Computed values

With DFT-HSE06, we obtain for CdZn3Se3Te (space group Cm) (+1.5% uniaxial strain along [001]) an atomic volume of 26 Å3/atom.
Calculations on Mo3WO12 (space group Cm) (-1.2% biaxial strain in the (001) plane) with DFT-r2SCAN yield an atomic volume of 14 Å3/atom.
With SG4, we obtain for ordered BeZnTe₀.₅S₁.₅ (space group Pm) an atomic volume of 18 Å3/atom.
With PET-OMAD-S (machine-learned potential), we obtain for Ba₂CuAu (space group P6₃/mmc) an atomic volume of 36 Å3/atom.
Calculations on BiSF (space group Pnma) with r2SCAN+D3(BJ) yield an atomic volume of 19 Å3/atom.
Calculations on ordered Zr₀.₅Ti₀.₅O₂ (space group C2) with MS-PBEl yield an atomic volume of 13 Å3/atom.
Calculations on Hf4Zr (space group I4/m) with HISS yield an atomic volume of 23 Å3/atom.
Calculations on MgHfPdIn (space group F-43m) with DFT-PBEsol yield an atomic volume of 19 Å3/atom.
With MS-PBEl, we obtain for ZrGeTe (space group P4/nmm) an atomic volume of 21 Å3/atom. Measurements on ZrGeTe (P4/nmm) find a volume of 21.42 Å³/atom (diffraction).
Calculations on Ta3Mo5 (space group Amm2) with DFT-HSE06 yield an atomic volume of 16 Å3/atom.
Calculations on InGaSSe2 (space group Cc) (-0.5% biaxial strain in the (010) plane) with PET-MAD-S 1.6 (machine-learned potential) yield an atomic volume of 26 Å3/atom.
Calculations on LaHg₃Al (space group I4mm) (+1% biaxial strain in the (001) plane) with DFT-HSE06 yield an atomic volume of 24 Å3/atom.
Calculations on Nb₆InSn (space group Pm3̄) (+2% uniaxial strain along [001]) with r2SCAN+rVV10 yield an atomic volume of 19 Å3/atom.
Calculations on K₂BiIO₆ (space group Fm3̄m) with DFT-r2SCAN yield an atomic volume of 15 Å3/atom.
Calculations on Ca2La4CoNi3 (space group Cm) (-1% biaxial strain in the (001) plane) with DFT-HSE06 yield an atomic volume of 26 Å3/atom.
Calculations on AgZn4Al2 (space group C2/m) with DFT-r2SCAN yield an atomic volume of 16 Å3/atom.
Calculations on ScNb₂Mn₃ (space group P4/mmm) (at 2 GPa) with DFT-r2SCAN (remark: doubtful: the run may have ended in a false, metastable or unconverged electronic or spin state) yield an atomic volume of 15 Å3/atom.
Calculations on CaSe₂ (space group I4/mcm) with DFT-r2SCAN yield an atomic volume of 25 Å3/atom.
Calculations on KNaRbIrH6 (space group F-43m) with r2SCAN+SOC yield an atomic volume of 15 Å3/atom.
With DFT-PBEsol, we obtain for Fr₆H₂Br₃Cl (space group Cm) an atomic volume of 43 Å3/atom.
Calculations on Li2ClI (space group I-42d) (-1.5% biaxial strain in the (001) plane) with vdW-DF3-opt1 yield an atomic volume of 25 Å3/atom.
Calculations on β-oxalic acid with PBEsol+D3 yield an atomic volume of 9 Å3/atom. In the lab, it shows a volume of 9.81 Å³/atom (298 K, diffraction).
With PET-OMAD-S (machine-learned potential), we obtain for ZrSiC2 (space group P3m1) (-2.4% biaxial strain in the (0001) plane) an atomic volume of 13 Å3/atom.
Calculations on Ga₃NSb₂ (space group I4̄m2) with DFT-PBEsol yield an atomic volume of 22 Å3/atom.
Calculations on VFe₂Ni (space group P4/mmm) (at 2.5 GPa) with AM05 (remark: doubtful) yield an atomic volume of 11 Å3/atom.
With r2SCAN+D3(BJ), we obtain for Tl2Ga2S3Te (space group P3m1) (at 0.5 GPa) an atomic volume of 26 Å3/atom.
With DFT-HSE06, we obtain for K₂MgPbTe₄ (space group I4̄2m) an atomic volume of 35 Å3/atom.
With r2SCAN+D3(BJ)-ATM, we obtain for Li2RaGeSe4 (space group I-42m) an atomic volume of 26 Å3/atom.
With SevenNet-l3i5 (machine-learned potential), we obtain for Ba₂CdCaSe₄ (space group P2/m) an atomic volume of 31 Å3/atom.
Calculations on In₅As₃S₂O (space group Pmm2) with DFT-PBEsol yield an atomic volume of 28 Å3/atom.
Calculations on Mo₃Pt₂Cu₃ (space group P4̄m2) with WC yield an atomic volume of 14 Å3/atom.
Calculations on Sn₂PbTe₃ (space group P6₃22) with r2SCAN-L yield an atomic volume of 34 Å3/atom.